Simulation summary

hexagonal TiPtGe (P6̄m2, No. 187)
functional: TPSS
volume: 15.3 Å³ per atom

orthorhombic La₂O₂S (Pnnm, No. 58)
functional: MACE-MPA-0 (machine-learned potential)
remark: doubtful
volume: 19.5 Å³ per atom
experiment: La2O2S (P-3m1): volume 19.70 Å³/atom (diffraction)

TiPdNiSn (F-43m)
functional: OFR2
volume: 15.1 Å³ per atom

monoclinic Al₂Te₃ (Cc, No. 9)
functional: PET-OMat-S (machine-learned potential)
volume: 33.1 Å³ per atom

tetragonal AgCd₂GaSe₄ (I4̄2m, No. 121)
functional: DFT-r2SCAN
volume: 26.8 Å³ per atom

cubic Pd₂AgSb (Fm3̄m, No. 225)
functional: GAM
volume: 17.7 Å³ per atom

Zn4InGaO7 (P63/mmc), +1% uniaxial strain along [1-100]
functional: DFT-r2SCAN
volume: 11.8 Å³ per atom

monoclinic V₄C₂As₃P (Pm, No. 6)
functional: r²SCAN+D3(BJ)
volume: 14.3 Å³ per atom

tetragonal ordered Ba₀.₅Sr₀.₅La₂MgO₅ (I422, No. 97)
functional: DFT-PBEsol
volume: 14.8 Å³ per atom

CoNi2Ga (P4/mmm), -1% uniaxial strain along [001]
functional: r²SCAN+rVV10
volume: 11.2 Å³ per atom

tetragonal CaCuO₂ (P4/mmm, No. 123)
functional: MS-PBEl
volume: 12.1 Å³ per atom

orthorhombic Ti₂V₂CN₃ (Cmmm, No. 65)
functional: DFT (LDA)
volume: 8.8 Å³ per atom

RbAcSeTe (R3m)
functional: BEEF-vdW
volume: 41.2 Å³ per atom

VIr5 (Cmmm)
functional: MACE-MPA-0 (machine-learned potential)
volume: 14.3 Å³ per atom

GePb3 (I-42d)
functional: DFT-PBEsol
volume: 36.1 Å³ per atom

tetragonal HfTa₂CN₂ (I4mm, No. 107)
functional: optB88-vdW
volume: 11.3 Å³ per atom